First-principles data

HSE gives Ca6SnO8 (P63/mmc) a formation energy per atom of -2.7 eV per atom.

r²SCAN predicts that η-carbide-type Co2Hf4N has a formation energy per atom of -0.8 eV per atom.

r2SCAN+rVV10 predicts that RbZnP (P63/mmc) has a formation energy per atom of -0.6 eV per atom.

r²SCAN predicts that Ti2B18O7N16 (#147) has a formation energy per atom of -1.8 eV per atom.

r²SCAN predicts that MgTlLiNaSbSe4 (#160) has a formation energy per atom of -0.9 eV per atom.

r²SCAN predicts that Ti5Mg2C2N5 (#71) has a formation energy per atom of -1.4 eV per atom.

r²SCAN predicts that HfZn4Lu2O4S5 (#119) has a formation energy per atom of -2.2 eV per atom.

r2SCAN+rVV10 gives RuMo8S15 (Cm) a formation energy per atom of -0.8 eV per atom.

r2SCAN+rVV10 predicts that NaAlS2 (R-3m) has a formation energy per atom of -1.4 eV per atom.

r²SCAN predicts that B2 TiCo (Pm-3m) (no spin) has a formation energy per atom of -0.2 eV per atom. Measurements on TiCo (Pm-3m) find a formation enthalpy of -82.6 kJ/mol (298 K, direct synthesis calorimetry).

r²SCAN predicts that Be16Cu4Pt3Ge (#160) has a formation energy per atom of -0.3 eV per atom.

HSE06+D3 gives In7TlP8S32 (#81) a formation energy per atom of -0.4 eV per atom.

r2SCAN+rVV10 gives Ba2Ta2O7 (I4/mmm) a formation energy per atom of -3.2 eV per atom.

r²SCAN predicts that Lu2Pb2O7 (#227) has a formation energy per atom of -2.3 eV per atom.

r2SCAN+rVV10 predicts that Pb2Ba3O3 (#139) has a formation energy per atom of -2.0 eV per atom.

r²SCAN predicts that PdMo2 (#12) (spin polarization neglected) has a formation energy per atom of 0.0 eV per atom.

HSE predicts that HfP2S7 (#180) has a formation energy per atom of -0.7 eV per atom.

r2SCAN+rVV10 predicts that Al3Ir4CsSb (#129) has a formation energy per atom of -0.8 eV per atom.

r²SCAN predicts that Mo2Zn2MgO9 (#11) has a formation energy per atom of -2.1 eV per atom.

r2SCAN+U gives CrGa3O6 (#11) a formation energy per atom of -2.2 eV per atom.

r²SCAN predicts that WBe3N4 (#164) has a formation energy per atom of -1.0 eV per atom.

r²SCAN predicts that RbCu2VSe2S2 (Ama2) has a formation energy per atom of -0.9 eV per atom.

r²SCAN predicts that CrAlF6 (#148) has a formation energy per atom of -3.5 eV per atom.

r²SCAN gives Hf8RbN9 (#164) a formation energy per atom of -1.8 eV per atom.

r2SCAN+rVV10 predicts that MoW2Te4 (#2) has a formation energy per atom of -0.1 eV per atom.

r²SCAN gives Ti4Ni2N (Fd-3m) a formation energy per atom of -0.9 eV per atom.

r²SCAN predicts that Co2BaP2 (#139) (spin polarization neglected) has a formation energy per atom of -0.8 eV per atom.

r²SCAN gives Gd3GeO5N (Cmc21) a formation energy per atom of -2.9 eV per atom.

r2SCAN+U gives WAs2O7 (#1) a formation energy per atom of -1.6 eV per atom.

r²SCAN predicts that ZnMo2Ti2C3 (#194) has a formation energy per atom of -0.6 eV per atom.

r²SCAN predicts that Mg2NiIr2Ga (Cmcm) has a formation energy per atom of -0.4 eV per atom.

r2SCAN+U predicts that VAgO4 (#15) has a formation energy per atom of -1.3 eV per atom.